Computed values

Ta6CN2 [P312, #149] | GGA-PBE | density of states within about 0.4 eV of the Fermi energy 0.313 states/eV per atom
R8 Si, under biaxial strain of -1% in the (0001) plane | r²SCAN | lowest Γ-point phonon frequency excluding acoustic modes (imaginary reported as negative) 147.6 cm-1
VPtS4 [P2/m, #10] | RPBE | calculated electronic band gap 0.00 eV
InGaAlAs3 [P3m1, #156] | PET-MAD-S 1.6 (machine-learned potential) (remark: without LO-TO splitting) | highest phonon wavenumber at q = 0 (without LO–TO splitting) 369 cm-1
WMoP2As2 [Cm] | rSCAN (remark: doubtful: it includes the strain energy of another functional's geometry) | ΔHf -0.30 eV per atom
CdZn3S2Se2 [P3m1] | HSE06@PBE | calculated direct band gap 1.592 eV
BaPbPI [Pmm2, #25] | GGA-PBE (remark: doubtful: the gap is so narrow that the bands may be crossed or inverted) | calculated electronic band gap 0.08 eV
SnPbSeTe [P4/mmm, #123] | PET-OMAD-S (machine-learned potential) | ΔHf -0.39 eV per atom
Ag2CuIn [P3m1, #156], +4.5% shear, axes [11-20] and [0001] | r²SCAN | calculated electronic band gap 0.00 eV
HgZn3S3Se [P3m1, #156] | PBE0@PBE | calculated electronic band gap 2.50 eV
FeRu [Pm-3m] | r²SCAN (remark: not the ground state; doubtful) | volume 13.2 A^3/atom
K2PbSnCl6 [P4/mmm] | MS2 (remark: doubtful: it includes the strain energy of another functional's geometry) | ΔHf -1.45 eV per atom
orthorhombic BaTiO3, under biaxial strain of +1% in the (001) plane | GGA-PBEsol | calculated direct band gap 2.444 eV; vs observed: unstrained BaTiO3 (P4mm): smallest direct gap = 3.05 eV (298 K, optical absorption)
Sc2InN3 [Immm], -2% uniaxial strain along [010] | GGA-PBE | volume 12.0 A^3/atom
zincblende TiC | PET-OMAD-S (machine-learned potential) | bulk elastic modulus 163 GPa; vs observed: TiC (NaCl structure, Fm-3m): bulk modulus = 242 GPa (from elastic constants)
As2Sb2SeSTe4 [Imm2, #44] | PET-OMat-S (machine-learned potential) | lowest Γ-point phonon frequency excluding acoustic modes (imaginary reported as negative) -102.2 cm-1
ScZnGaO4 [R3m, #160], using the ScZnInO4 cell parameters | AM05 | harmonic average of the effective mass of holes over crystal directions 0.678 m0
NaBiTe2 [R-3m] | GGA-PBE (remark: doubtful: it includes the strain energy of another functional's geometry) | energy relative to the P4/mmm phase -121.1 meV per atom
Ta2MoO8 [Cmmm] | GGA-PBE | ΔHf -2.50 eV per atom
NbW3Se8 [Imm2, #44], under biaxial strain of +2% in the (010) plane | PBE+D3(BJ) | longest center-to-vertex distance in the Se coordination polyhedron 2.600 Å | relative change in the (010) interplanar spacing -0.710 %
In3GaBN5 [R3m, #160] | GFN1-xTB (tight binding) | volume 14.0 A^3/atom
Mg3Zn2O5 [R-3m, #166] | MACE-MPA-0+D3(BJ) (machine-learned potential) | elastic stiffness coefficient c44 77.88 GPa
hexagonal close-packed Ni | GGA-PBE | bulk elastic modulus 196 GPa; vs observed: Ni (fcc, Fm-3m): bulk modulus = 188 GPa (0 K)
Hg3Sb [Pmmm, #47] | GGA-PBEsol (remark: without LO-TO splitting) | highest phonon wavenumber at q = 0 (without LO–TO splitting) 103 cm-1
zincblende GaAs [F-43m, #216] | optB88-vdW (remark: without LO-TO splitting) | highest phonon wavenumber at q = 0 (without LO–TO splitting) 252 cm-1; vs observed: highest zone-centre phonon = 267.5 cm⁻¹ (zone-centre TO phonon)
Gd4ZrIn6Al9 [R-3m, #166] | PBE+U | ΔHf -0.35 eV per atom
Ga2PSb [R3m, #160], using the Ga2AsSb cell parameters | GGA-PBE (remark: without LO-TO splitting) | highest phonon wavenumber at q = 0 (without LO–TO splitting) 307 cm-1
rocksalt AlN, under uniaxial strain of -1% in the [111] direction | MEAM (force field) | volume 8.5 A^3/atom; vs observed: unstrained AlN (P63mc): volume = 10.43 Å³/atom (diffraction)
half-Heusler TiPtGe [F-43m] | r²SCAN (remark: without LO-TO splitting) | highest phonon wavenumber at q = 0 (without LO–TO splitting) 251 cm-1
TlRbH2 [P4/mmm, #123], using the CsRbH2 cell parameters | r²SCAN | elastic stiffness coefficient c11 31.60 GPa | elastic stiffness coefficient c12 -4.65 GPa | elastic stiffness coefficient c13 -6.16 GPa | elastic stiffness coefficient c33 37.95 GPa | elastic stiffness coefficient c44 -18.18 GPa
InGaAlN3 [P3m1] | HSE06@PBE | calculated electronic band gap 1.80 eV
MnVCS [P3m1], +2.4% biaxial strain in the (0001) plane | PET-OMat-S (machine-learned potential) | volume 11.6 A^3/atom